DFT results

Task: estimate the r²SCAN+U+rVV10 result for BeCrF4 (C2/c, #15).
Answer: average volume per atom 12.6 Å3/atom

Q: What does PBE0 give for CsTaF6 (R-3, #148)?
A: The average volume per atom is 20.3 Å3/atom.

Q: What does DFT-r2SCAN give for Na3NiH5 (Cmcm, #63)?
A: The average volume per atom is 11.5 Å3/atom.

Q: What does DFT-r2SCAN give for Na3Co2O4 (C2/c)?
A: The average volume per atom is 12.1 Å3/atom.

Q: What does DFT-PBE give for NaTaN2 (R-3m, #166)?
A: The average volume per atom is 12.1 Å3/atom.

Task: estimate the DFT-r2SCAN result for Cs2RbIrO6 (Fm-3m).
Answer: average volume per atom 19.3 Å3/atom

Q: What does DFT-r2SCAN give for Cs2V2HBr5 (Ama2, #40)?
A: The average volume per atom is 30.8 Å3/atom.

Task: estimate the optB86b-vdW result for KTlF4 (I41/amd).
Answer: average volume per atom 15.2 Å3/atom

Task: estimate the r²SCAN+rVV10 result for As (P3m1, #156).
Answer: average volume per atom 25.1 Å3/atom
As measured, As (R-3m) has a volume of 21.52 Å³/atom (299 K, diffraction).

Task: estimate the DFT-r2SCAN result for YAl2Si2 (P-3m1).
Answer: average volume per atom 20.0 Å3/atom
Experiment gives YAl2Si2 (P-3m1) a volume of 20.06 Å³/atom (diffraction).

Q: What does r²SCAN+rVV10 give for RbCd4P3 (P4/mmm, #123)?
A: The average volume per atom is 24.9 Å3/atom.

Task: estimate the HSEsol result for YCuSe2 (P21/c, #14).
Answer: average volume per atom 20.5 Å3/atom

Task: estimate the DFT-r2SCAN result for Ti3Co5B2 (P4/mbm, #127).
Answer: average volume per atom 10.8 Å3/atom
Experiment gives it a volume of 10.95 Å³/atom (diffraction).

Task: estimate the DFT-r2SCAN result for KBaFe2O3N (P-1, #2).
Answer: average volume per atom 16.1 Å3/atom

Q: What does DFT-PBE give for PtCu3 (Pm-3m)?
A: The average volume per atom is 12.9 Å3/atom.

Task: estimate the r²SCAN0 result for CsBeF3 (Pm-3m, #221).
Answer: average volume per atom 12.5 Å3/atom
Experimentally, CsBeF3 (Pnma) has a volume of 18.54 Å³/atom (diffraction).

Task: estimate the r²SCAN+rVV10 result for Cs2ZnCl2F2 (Cmcm, #63).
Answer: average volume per atom 26.0 Å3/atom

Task: estimate the DFT-r2SCAN result for Sr2RuVO6 (Fm-3m).
Answer: average volume per atom 11.7 Å3/atom

Task: estimate the r²SCAN+U result for Pb(VO)2(PO4)2 (P21/c, #14).
Answer: average volume per atom 12.6 Å3/atom
As measured, Pb(VO)2(PO4)2 (P21/c) has a volume of 12.56 Å³/atom (diffraction).

Q: What does HSEsol give for KLiCd3S4 (P3m1, #156)?
A: The average volume per atom is 23.5 Å3/atom.

Q: What does r²SCAN+U give for Ac2NiMnO6 (C2/m, #12)?
A: The average volume per atom is 12.2 Å3/atom.

Task: estimate the DFT-r2SCAN result for LaSbO4 (C2/c, #15).
Answer: average volume per atom 14.0 Å3/atom

Q: What does r²SCAN+U+rVV10 give for VBr3 (P63/mcm, #193)?
A: The average volume per atom is 28.3 Å3/atom.

Q: What does DFT-r2SCAN give for ZnCrSe2 (I-42d, #122)?
A: The average volume per atom is 23.5 Å3/atom.

Q: What does r²SCAN0 give for CsRbMg2F6 (Fm-3m, #225)?
A: The average volume per atom is 13.9 Å3/atom.

Q: What does r²SCAN+U give for Zn2CoWO6 (R3, #146)?
A: The average volume per atom is 10.7 Å3/atom.

Q: What does HSEsol give for BiCu2TeBr3 (P3m1, #156)?
A: The average volume per atom is 27.7 Å3/atom.

Q: What does r²SCAN+U give for Ag2FeO3 (C2/m, #12)?
A: The average volume per atom is 13.1 Å3/atom.

Q: What does DFT-r2SCAN give for Ag4SeS (Amm2, #38)?
A: The average volume per atom is 21.1 Å3/atom.

Q: What does DFT-r2SCAN give for Sr2As2O3Se2 (C2)?
A: The average volume per atom is 22.2 Å3/atom.

Q: What does DFT-PBE give for Li2W3O10 (C2)?
A: The average volume per atom is 31.3 Å3/atom.

Task: estimate the r²SCAN+rVV10 result for TlSrI3 (Pnma, #62).
Answer: average volume per atom 40.0 Å3/atom